Calculated properties

compound	space group	case	functional	calculated band gap [eV]	observed
OsYGe3	No. 107	-	HSE06	0.0	-
BiNa2CsBr6	No. 146	biaxial ε_∥ = -2.4%, (0001) plane	r²SCANh	4.5	-
CdP2	No. 98	-	evGW0@r²SCAN	1.4	CdP2 (phase not stated): band gap 2.02 eV
PtSn2S3Se3	No. 156	ε_[0001] = -2.4%, uniaxial	HISS	1.0	-
AlInP2	No. 156	biaxial ε_∥ = +1.5%, (0001) plane	rSCAN	1.9	In0.5Al0.5P (zincblende random alloy, F-43m): smallest direct gap 2.6 eV (film, low-temperature optical absorption)
Sn3Zn4GeN8	No. 1	-	r²SCAN	0.9	-
Zn3CdO4	No. 25	-	sX-LDA	2.0	Zn3CdO4 (alloy, P63mc): band gap 2.46 eV (film, near-band-edge luminescence)
PtCu	No. 123	-	mBEEF	0.0	-